First-principles data

1. Se2S (space group C2), I substituting for S, 1 in 18: HSE06+D3(BJ) calculated width of the largest electronic gap close to E_F 1.241 eV, calculated electronic gap between occupied and empty levels 0.000 eV
2. monoclinic Zn3HgS3Te (space group Cm), Cd_Hg, 1-in-4 replacement: HSE06 calculated width of the largest electronic gap close to E_F 0.934 eV, calculated electronic gap between occupied and empty levels 0.934 eV
3. wurtzite-stannite CdLi2GeS4, neutral Li_Ge, calculated in a cell of 32 atoms: PBE0 calculated width of the largest electronic gap close to E_F 1.781 eV, calculated electronic gap between occupied and empty levels 1.781 eV, net spin magnetic moment per cell 1 Bohr magnetons, largest atomic spin magnetic moment 0.236 Bohr magnetons [experiment: undoped CdLi2GeS4 (Pmn21): band gap = 3.15 eV]
4. Mg3V2O8 (space group Cmce), Ir substituting for V, 1 in 4: revTPSS (remark: doubtful) calculated width of the largest electronic gap close to E_F 1.716 eV [experiment: undoped Mg3V2O8 (Cmce): optical gap = 3.85 eV (fundamental absorption boundary, optical absorption)]
5. Zr2TiGeO8 (space group P2), Sb substituting for Ge, 1 in 4: PBEsol calculated width of the largest electronic gap close to E_F 2.501 eV, calculated electronic gap between occupied and empty levels 0.167 eV
6. monoclinic Cd2PbSe3 (space group C2/c), neutral V_Se (site 2 of 2), calculated in a cell of 36 atoms: r2SCAN+SOC calculated width of the largest electronic gap close to E_F 0.358 eV, calculated electronic gap between occupied and empty levels 0.000 eV
7. monoclinic Pt2Sn2S7Se (space group Pm), Cl_S (site 7 of 7), 1-in-14 replacement: HSE06+D3(BJ) calculated width of the largest electronic gap close to E_F 1.107 eV, calculated electronic gap between occupied and empty levels 1.107 eV, net spin magnetic moment per cell 1 Bohr magnetons, largest atomic spin magnetic moment 0.412 Bohr magnetons
8. tetragonal Mg2KCsSb2 (space group P4mm): PBEsol calculated width of the largest electronic gap close to E_F 1.016 eV, calculated electronic gap between occupied and empty levels 1.016 eV
9. rhombohedral MnPbNa2Cl6 (space group R3), neutral V_Na (site 1 of 2), calculated in a cell of 30 atoms: DD-RSH-CAM calculated width of the largest electronic gap close to E_F 3.293 eV, calculated electronic gap between occupied and empty levels 2.408 eV, net spin magnetic moment per cell 14 Bohr magnetons, largest atomic spin magnetic moment 4.690 Bohr magnetons
10. monoclinic ZnS (space group Cm): DD-r2SCANH calculated width of the largest electronic gap close to E_F 3.960 eV, calculated electronic gap between occupied and empty levels 3.960 eV [experiment: ZnS (phase not stated): band gap = 3.68 eV (300 K, direct)]
11. rhombohedral Al3InP3As (space group R3m): PBEsol+SOC calculated width of the largest electronic gap close to E_F 1.074 eV, calculated electronic gap between occupied and empty levels 1.074 eV
12. orthorhombic NbTl3O4 (space group Imm2), Pb_Tl (3-fold site), 1-in-12 replacement: r²SCAN calculated width of the largest electronic gap close to E_F 2.721 eV, calculated electronic gap between occupied and empty levels 0.000 eV
13. monoclinic Ge7SSe5Te (space group Cm), Cl_Se (site 4 of 5), 1-in-15 replacement: HSE06 calculated width of the largest electronic gap close to E_F 0.308 eV, calculated electronic gap between occupied and empty levels 0.000 eV
14. tetradymite-type Bi2Te2Se (space group R-3m), Si_Te, 1-in-14 replacement: HSE06+D3(BJ) (remark: doubtful) calculated width of the largest electronic gap close to E_F 0.553 eV [experiment: undoped Bi2Te2Se (kawazulite, rhombohedral tetradymite-type, R-3m): band gap = 0.3 eV (single crystal, 295 K, infrared reflectance with Kramers-Kronig analysis)]
15. monoclinic Sn3HfS5Se3 (space group Pm), neutral Se_S (site 5 of 5), calculated in a cell of 36 atoms: HSE06+D3(BJ) calculated width of the largest electronic gap close to E_F 1.014 eV, calculated electronic gap between occupied and empty levels 1.014 eV
16. NaTlS3 (space group Cm), Cl substituting for S (next to 2 S), 1 in 18: r²SCAN calculated width of the largest electronic gap close to E_F 0.990 eV, calculated electronic gap between occupied and empty levels 0.000 eV
17. Si3CGe2 (space group C2221), neutral C-on-Si antisite (next to 1 C), 24-atom cell: DD-RSH-CAM calculated width of the largest electronic gap close to E_F 0.737 eV, calculated electronic gap between occupied and empty levels 0.737 eV
18. triclinic Al3GaInSb5 (space group P1), Zn_Al (site 3 of 3), 1-in-9 replacement: PBEsol calculated width of the largest electronic gap close to E_F 0.579 eV, calculated electronic gap between occupied and empty levels 0.000 eV
19. cubic Cr4InCuS8 (space group F-43m), Cl_S (next to 3 Cr and 1 In), 1-in-16 replacement: HSE06 (remark: doubtful: the moment doesn't fit the electron count, so bands are partly filled on this k-mesh) calculated width of the largest electronic gap close to E_F 1.093 eV, calculated electronic gap between occupied and empty levels 0.000 eV, net spin magnetic moment per cell 24.75 Bohr magnetons, largest atomic spin magnetic moment 3.284 Bohr magnetons
20. fluorite CaF2, Ti_Ca, 1-in-16 replacement: HSE06 calculated width of the largest electronic gap close to E_F 5.857 eV, calculated electronic gap between occupied and empty levels 3.448 eV, net spin magnetic moment per cell 2 Bohr magnetons, largest atomic spin magnetic moment 1.632 Bohr magnetons [experiment: undoped CaF2 (Fm-3m): band gap = 12.0 eV (298 K)]
21. trigonal CoLiRb2Cl6 (space group P-3m1), neutral V_Cl, calculated in a cell of 30 atoms: r²SCAN calculated width of the largest electronic gap close to E_F 0.400 eV, calculated electronic gap between occupied and empty levels 0.046 eV
22. Ga4N3P (space group I-42m): HSE06 calculated width of the largest electronic gap close to E_F 1.759 eV, calculated electronic gap between occupied and empty levels 1.759 eV
23. orthorhombic GaAg2MgF7 (space group Imma), O_F (next to 1 Ga), 1-in-28 replacement: HSE06 calculated width of the largest electronic gap close to E_F 1.767 eV, calculated electronic gap between occupied and empty levels 1.595 eV, net spin magnetic moment per cell 1 Bohr magnetons, largest atomic spin magnetic moment 0.455 Bohr magnetons
24. CsCuS (space group Cmcm), Se substituting for S, 1 in 12: DD-RSH-CAM calculated width of the largest electronic gap close to E_F 4.264 eV, calculated electronic gap between occupied and empty levels 4.264 eV